We ran PET-OMat-S (machine-learned potential) on CeLaB8C4 [I4/mmm] and found that its lowest optical phonon at the zone centre (negative if imaginary) is -110.9 cm⁻¹.
When Zr4S2Se3Te3 [P3m1] is calculated with DFT (LDA), the formation energy is -1.17 eV/atom.
When CaAgCoAs2 [I-4m2] (-0.5% biaxial strain in the (001) plane) is calculated with DFT-PBE, the lattice constant a is 4.163 Å, the lattice constant c is 11.03 Å, the density is 6.201 g/cm³, the mean distance to the nearest neighbour is 2.674 Å, the shortest distance from Co to its first shell of neighbours is 2.538 Å and the longest distance from Co to its first shell of neighbours is 2.538 Å.
We ran DFT-PBE on ordered PbGe0.5Si2.5 [Cm] (on the lattice of Sn2GeSi5) (remark: without LO-TO splitting) and found that its highest zone-center phonon frequency is 434 cm-1.
We ran DFT-PBEsol on hexagonal Li3Sb and found that its elastic constant C33 is 76.52 GPa and its elastic constant C44 is 16.35 GPa.
When Ti3NbSi4 [Pmmm] (+2.4% biaxial strain in the (001) plane) is calculated with DFT-PBEsol, the lattice constant a is 3.634 Å, the lattice constant b is 4.417 Å, the lattice constant c is 7.387 Å, the density is 4.885 g/cm³, the mean distance to the nearest neighbour is 2.583 Å and the shortest distance from Si to its first shell of neighbours is 2.564 Å.
When unstrained Al2O3 (R-3c) is measured, the density is 3.9 g/cm³ (Dupont fibre). We ran DFT-PBEsol on Al2O3 [R3m] (-1.2% uniaxial strain along [0001]) and found that its lattice constant a is 3.019 Å, its lattice constant c is 17.08 Å, its density is 3.767 g/cm³, its mean distance to the nearest neighbour is 1.857 Å, its shortest distance from Al to its first shell of neighbours is 1.743 Å and its longest distance from Al to its first shell of neighbours is 1.987 Å.
We ran SevenNet-0 (machine-learned potential) on PdPt3GeSi3 [Pm] (+1.5% biaxial strain in the (100) plane) and found that its energy relative to the unstrained cell is 2.978 meV/atom and its mean in-plane stress, positive in tension is 2.013 GPa.
When ordered Ge0.75Si0.25 [R3m] (-1% biaxial strain in the (10-10) plane) is calculated with GFN1-xTB (tight binding) (remark: without LO-TO splitting), the highest zone-center phonon frequency is 330 cm-1.
When SrPbTi2O6 [Pmm2] (+0.8% biaxial strain in the (100) plane) is calculated with DFT-PBEsol, the longest distance from Pb to its first shell of neighbours is 2.558 Å and the strain normal to the (100) plane is -0.520 %.
Experimentally, AlAs (zincblende, F-43m) has a formation enthalpy of -116.3 kJ/mol (300 K). When SC16 AlAs is calculated with LDA+SOC (remark: doubtful: it includes the strain energy of another functional's geometry), the formation energy is -0.34 eV/atom.
In experiments on TlCl (Pm-3m), the band gap is 3.2 eV (single crystal, luminescence excitation spectra). When rock-salt TlCl [Fm-3m] is calculated with DFT-PBE, the computed band gap is 2.55 eV.
In the lab, RuCaO3 (Pnma) shows a volume of 11.29 Å³/atom (diffraction). We ran DFT-PBEsol on RuCaO3 [Pnma] and found that its volume is 11.1 Å³/atom.
We ran DFT-PBE on cubic TiCaO3 [Pm-3m] (remark: doubtful) and found that its hole mass (harmonic mean over directions) is 1.176 m_e.
We ran DFT (r2SCAN) on Ga3Al2As2Sb3 [Imm2] (remark: doubtful: it includes the strain energy of another functional's geometry) and found that its formation energy is -0.32 eV/atom.
We ran DFT (r2SCAN) on Hf2Ti3NbN6 [C2/m] and found that its shortest distance from Hf to its first shell of neighbours is 2.148 Å and its longest distance from Hf to its first shell of neighbours is 2.244 Å.